Computed values

KTaF6 (Fm-3m); PET-MAD-S 1.6 (machine-learned potential) (remark: without LO-TO splitting); highest phonon wavenumber at q = 0 (without LO–TO splitting) 683 cm⁻¹
SnGe$_7$C$_2$ (No. 119); LDA (remark: without LO-TO splitting); highest phonon wavenumber at q = 0 (without LO–TO splitting) 529 cm⁻¹
niobium diarsenide (No. 12), -1.5% biaxial strain parallel to (100); r²SCAN (remark: without LO-TO splitting); highest phonon wavenumber at q = 0 (without LO–TO splitting) 297 cm⁻¹; vs experiment: unstrained NbAs2 (monoclinic, C2/m): highest zone-centre phonon = 300 cm⁻¹ (single crystal, 10 K, polarized Raman scattering)
Pd$_4$SrO$_8$ (No. 166); GGA-PBEsol (remark: without LO-TO splitting); highest phonon wavenumber at q = 0 (without LO–TO splitting) 544 cm⁻¹
Al$_3$RuZr$_2$ (No. 166); N12 (remark: without LO-TO splitting); highest phonon wavenumber at q = 0 (without LO–TO splitting) 456 cm⁻¹
TaWSi$_2$ (No. 187); GGA-PBEsol (remark: without LO-TO splitting); highest phonon wavenumber at q = 0 (without LO–TO splitting) 424 cm⁻¹
CrGe$_4$ (No. 229); HISS (remark: without LO-TO splitting); highest phonon wavenumber at q = 0 (without LO–TO splitting) 328 cm⁻¹
indium monobismuthide (No. 129); HSEsol (remark: without LO-TO splitting); highest phonon wavenumber at q = 0 (without LO–TO splitting) 132 cm⁻¹
MoSiGe (P3212), +1.5% biaxial strain in the (0001) plane, other dimensions held; HSE (remark: without LO-TO splitting); highest phonon wavenumber at q = 0 (without LO–TO splitting) 361 cm⁻¹
Y$_2$AsBi (No. 129); PET-MAD-S 1.6 (machine-learned potential) (remark: without LO-TO splitting); highest phonon wavenumber at q = 0 (without LO–TO splitting) 261 cm⁻¹
CdCu$_2$GeSSe$_3$ (No. 8), pressure: 2 GPa; GGA-PBEsol (remark: without LO-TO splitting); highest phonon wavenumber at q = 0 (without LO–TO splitting) 349 cm⁻¹
Zn$_4$Mg$_3$O$_7$ (No. 160), +1% biaxial strain parallel to (0001); GGA-PBEsol (remark: without LO-TO splitting); highest phonon wavenumber at q = 0 (without LO–TO splitting) 636 cm⁻¹
ZnLiGe (No. 216); vdW-DF3-opt1 (remark: without LO-TO splitting); highest phonon wavenumber at q = 0 (without LO–TO splitting) 438 cm⁻¹
Fe$_2$SrSiP (No. 107), in the CaFe$_2$SiP lattice; GGA-PBEsol (remark: without LO-TO splitting); highest phonon wavenumber at q = 0 (without LO–TO splitting) 453 cm⁻¹
rhombohedral potassium niobium oxide (No. 160), +2.4% biaxial strain parallel to (11$\bar{2}$0); r²SCAN (remark: without LO-TO splitting); highest phonon wavenumber at q = 0 (without LO–TO splitting) 620 cm⁻¹; vs experiment: unstrained KNbO3 (R3m): highest zone-centre phonon = 600 cm⁻¹ (A1(TO) frequency)
NbW3CN3 (Pmm2); GGA-PBEsol (remark: without LO-TO splitting); highest phonon wavenumber at q = 0 (without LO–TO splitting) 673 cm⁻¹
LiCaP (No. 194); r²SCAN (remark: without LO-TO splitting); highest phonon wavenumber at q = 0 (without LO–TO splitting) 465 cm⁻¹
RbLi2F3 (I4/mmm); LDA (remark: without LO-TO splitting); highest phonon wavenumber at q = 0 (without LO–TO splitting) 525 cm⁻¹
Na$_6$K$_3$As$_2$P (No. 71), +3% biaxial strain parallel to (010); HSE (remark: without LO-TO splitting); highest phonon wavenumber at q = 0 (without LO–TO splitting) 202 cm⁻¹
NaGaAs (C2/m), -2% biaxial strain in the (001) plane; BEEF-vdW (remark: without LO-TO splitting); highest phonon wavenumber at q = 0 (without LO–TO splitting) 256 cm⁻¹
Be$_3$Cd$_3$Se$_5$Te (No. 156); PET-MAD-S 1.6 (machine-learned potential) (remark: without LO-TO splitting); highest phonon wavenumber at q = 0 (without LO–TO splitting) 545 cm⁻¹
Cu$_5$Cr (No. 65), in the CrRh$_5$ lattice; r²SCAN (remark: without LO-TO splitting); highest phonon wavenumber at q = 0 (without LO–TO splitting) 211 cm⁻¹
LuHTeSe (No. 6), in the YHTeSe lattice; r2SCAN+D3(BJ) (remark: without LO-TO splitting); highest phonon wavenumber at q = 0 (without LO–TO splitting) 2376 cm⁻¹
Ti2GaAl (Fm-3m); MACE-MPA-0 (machine-learned potential) (remark: without LO-TO splitting); highest phonon wavenumber at q = 0 (without LO–TO splitting) 251 cm⁻¹